| Compound | Symmetry | System | Method | Remark | Result | lab value |
|---|---|---|---|---|---|---|
| WRuCoNi | No. 47 | - | PBEsol+DMFT | - | calculated bandgap 0.00 eV | - |
| GeO2 | No. 82 | - | DFT-PBEsol | - | a-axis length 9.018 Å; cell parameter along the c axis 5.058 Å; ρ 3.379 g/cm^3; mean NN distance 1.753 Å | GeO2 (tetragonal, P42/mnm): density = 6.239 g/cm³ (298 K) |
| KBr2Cl | No. 166 | - | DFT-r2SCAN | - | atomic volume 45.9 Å³ per atom | - |
| TaW3 | Immm | +2% biaxial strain in the (001) plane | HISS | - | calculated bandgap 0.00 eV | - |
| 2H-WS2 | P63/mmc | -1% uniaxial strain along [1-100] | GFN1-xTB (tight binding) | doubtful: it relaxed to a cell whose proportions differ from the given one's by over 8% | strain-induced change in total energy 1.071 meV atom⁻¹; uniaxial stress σ (positive in tension) -2.016 GPa | - |
| LaCuOS | P4/nmm | - | WC | - | calculated minimum vertical band gap 1.644 eV | band gap = 3.1 eV (ZrCuSiAs type) |
| HfZr3P4 | No. 221 | - | DFT (LDA) | - | E_f -1.43 eV/atom | - |
| Bi3AlSe6 | No. 160 | - | rVV10 | without LO-TO splitting | ω_max(Γ) 278 1/cm | - |
| CdIn2GeSbAs3 | No. 8 | - | HLE17 | - | calculated bandgap 0.00 eV | - |
| CdHg4Te5 | No. 160 | - | Stillinger-Weber (force field) | without LO-TO splitting | ω_max(Γ) 198 1/cm | Hg0.8Cd0.2Te (alloy, F-43m): highest zone-centre phonon = 154.2 cm⁻¹ (film, 30 K, far-infrared reflectivity) |
| Pb2Si5C | No. 35 | - | WC | - | density of states within about 0.2 eV of the Fermi energy 0.302 states/eV per atom | - |
| Ti3TeSe5 | P31m | - | r2SCAN+D3(BJ) | - | atomic volume 22.9 Å³ per atom | - |
| CsKAuSb | No. 11 | - | HLE16 | - | average high-frequency dielectric constant 5.468; orientationally averaged refractive index in the long-wavelength limit 2.338 | - |
| CaAlLaAg | No. 99 | - | r2SCAN+SOC | - | atomic volume 26.5 Å³ per atom | - |
| BaTiAs2O8 | No. 164 | - | DFT-HSE06 | - | ρ 4.158 g/cm^3; mean NN distance 1.795 Å; a-axis length 5.376 Å; cell parameter along the c axis 7.389 Å; average distance from the As site to its 4 nearest neighbors 1.673 Å | - |
| CuHg2BS4 | I-4 | +1.5% uniaxial strain along [100] | HSE12s | - | calculated bandgap 1.33 eV | - |
| Ra2ZrSnO6 | Fm-3m | +1% biaxial strain in the (001) plane | DFT-PBEsol | without LO-TO splitting | ω_max(Γ) 717 1/cm | - |
| PtPd3 | No. 187 | - | DFT-r2SCAN | - | (ρλ)_ab 4.166 10⁻¹⁶ Ω m²; c-axis resistivity–mean free path product 8.831 10⁻¹⁶ Ω m²; ΔE relative to Pm-3m 24.37 meV atom⁻¹ | - |
| LiAg2NbSeS3 | Cm | - | PET-OMat-S (machine-learned potential) | - | atomic volume 28.5 Å³ per atom | - |
| Zr6PtSi2 | No. 189 | - | mBEEF | - | calculated bandgap 0.00 eV | - |
| CeNI | No. 129 | - | rVV10 | without LO-TO splitting | ω_max(Γ) 510 1/cm | - |
| Al2InGa | P4/mmm | - | SG4 | without LO-TO splitting | ω_max(Γ) 230 1/cm | - |
| Mn3Co4Ge | No. 139 | +1.6% (100) biaxial strain | DFT-HSE06 | - | density of states within about 0.2 eV of the Fermi energy 0.429 states/eV per atom; spin polarization P close to the Fermi level -37.03 %; largest atomic spin magnetic moment 3.925 μ_B | - |
| ZrNbSi | No. 46 | - | PET-MAD-S 1.6 (machine-learned potential) | - | bulk modulus K 139 GPa | - |
| B3 BeTe | - | applied [110]–[001] shear of +1.12% | DFT-PBEsol | - | calculated minimum vertical band gap 3.476 eV | unstrained BeTe (F-43m): smallest direct gap = 4.2 eV |
| Nb6As5P | P-62m | - | DFT-PBEsol | - | E_f -0.80 eV/atom | - |
| SiCN2 | No. 31 | - | r2SCAN+D3(BJ) | - | direction-averaged hole mass m_h (harmonic mean) 0.583 m0; highest Gamma-point phonon wavenumber of the calculated cell 1198 1/cm; alloy formation enthalpy from the Pnnm parent compounds CN and SiN 249.0 meV atom⁻¹ | - |
| GaAl3N3As | No. 6 | uniaxial [100] strain of +0.8% | MS-PBEl | - | density of states within about 0.2 eV of the Fermi energy 0.065 states/eV per atom; strain-induced change in total energy 0.582 meV atom⁻¹; uniaxial stress σ (positive in tension) 1.960 GPa | - |
| MgHg2Zn2Se5 | No. 119 | - | MACE-MPA-0 (machine-learned potential) | - | atomic volume 27.2 Å³ per atom | - |
| IrPt | No. 141 | - | DFT-r2SCAN | - | e-ph resistivity at 300 K (I ∥ ab) 6.641 μΩ cm; phonon-limited resistivity along the c axis at 300 K 13.76 μΩ cm; λ_e-ph 0.362; mean free path of electrons at 300 K 7.971 nm | - |
| ReIr3 | No. 194 | - | PET-OMat-S (machine-learned potential) | without LO-TO splitting | ω_max(Γ) 196 1/cm | - |
| RuCuNiAl3 | No. 156 | - | DFT-r2SCAN | - | atomic volume 12.7 Å³ per atom | - |